crystal & space group & case & experiment & theory & volume [Å^3/atom] \\
\hline
TiO$_2$ & P6$_2$22 & starting from the P6222 structure & TiO2 (P42/mnm): volume 10.40 Å³/atom (diffraction) & Buckingham (force field) & 21.4 \\
TaWMo$_4$RuIr & Pmm2 & - & - & PBEsol & 15.3 \\
Bi$_2$O$_3$ & P31c & (0001)-plane biaxial strain: -2.4% & unstrained Bi2O3 (P-421c): volume 16.88 Å³/atom (diffraction) & MACE-MPA-0 (machine-learned potential) & 16.3 \\
Nb$_{11}$W & Immm & under uniaxial strain of +0.75% in the [010] direction & - & PET-MAD-S 1.6 (machine-learned potential) & 18.0 \\
LaCuSb & P6$_3$/mmc & - & - & HSE06 & 24.8 \\
TiTa$_3$Si$_2$C$_6$ & P3m1 & - & - & BEEF-vdW & 12.9 \\
tetragonal HfO$_2$ & - & - & HfO2 (P21/c): volume 11.53 Å³/atom (diffraction) & PBEsol & 11.0 \\
BaSr$_2$Ca$_3$ & P4/mmm & (100)-plane biaxial strain: +2% & - & r²SCAN+D3(BJ) & 50.0 \\
V$_2$CTe & P6$_3$/mmc & - & - & PBEsol & 13.4 \\
Mn$_2$Ta$_5$ & I4/mmm & - & - & MACE-MPA-0 (machine-learned potential) & 16.3 \\
FeSb2O6 & P-31c & - & - & r²SCAN & 11.3 \\
NbWGe$_2$Si$_2$ & C2/m & - & - & r²SCAN & 14.8 \\
BaPdSiGe2 & I4mm & +2.25% biaxial strain in the (001) plane & - & r²SCAN & 21.6 \\
Hf$_2$Te & C2/m & (001)-plane biaxial strain: +3% & - & r²SCAN & 25.0 \\
NiNb$_2$O$_6$ & P4$_2$/mnm & - & NiNb2O6 (Pbcn): volume 11.16 Å³/atom (diffraction) & MACE-MPA-0 (machine-learned potential) & 11.8 \\
ordered Hf$_{0.75}$Zr$_{0.25}$S$_2$ & C2/m & - & - & HSE06+D3 & 23.3 \\
C$_6$H$_4$ClN$_3$ & P$\bar{1}$ & under 1.5 GPa & C6H4ClN3 (P-1) at ambient pressure: volume 10.63 Å³/atom (100 K, diffraction) & r²SCAN+rVV10 & 9.5 \\
Y$_6$IrO$_{12}$ & R$\bar{3}$ & under uniaxial strain of +4.5% in the [0001] direction & - & r²SCAN & 13.8 \\
USn$_3$ & P4/mmm & - & USn3 (Pm-3m): volume 24.75 Å³/atom (diffraction) & MACE-MPA-0 (machine-learned potential) & 25.2 \\
Ga5Al3As8 & R3m & - & - & PBEsol & 22.8 \\
Sr$_2$Ga$_2$Bi & Cmmm & (001)-plane biaxial strain: +2% & - & r²SCAN+SOC & 30.1 \\
FeCo2PtN & P4/mmm & - & - & LDA & 10.4 \\
ScInS$_3$ & P2/m & - & - & SevenNet-0+D3(BJ) (machine-learned potential) & 25.4 \\
CaAg$_2$SnSe$_4$ & I$\bar{4}$2m & - & - & HSE06 & 29.6 \\
Ta4Co3 & P6/mmm & - & - & MACE-MPA-0 (machine-learned potential) & 14.7 \\
Z-phase NbCrN & - & (100)-plane biaxial strain: +0.8% & unstrained NbCrN (P4/nmm): volume 11.36 Å³/atom (diffraction) & r²SCAN & 11.2 \\
LaNi2AsN & Cmcm & - & - & PBEsol & 14.2 \\
Li$_2$SrGeSe$_4$ & I$\bar{4}$2m & under 2 GPa & - & CHGNet 0.3.0 (machine-learned potential) & 22.7 \\
LiTlO & Pmmn & - & - & HSE06+D3 & 16.4 \\
CrNi8 & I4/mmm & - & - & PET-OMat-S (machine-learned potential) & 10.8 \\
Pb$_3$Mg$_2$Se$_2$Te$_3$ & R3m & - & - & PBEsol & 28.3 \\
tetragonal BaO2 & I4/mmm & - & volume 16.52 Å³/atom (diffraction) & PBEsol & 16.3 \\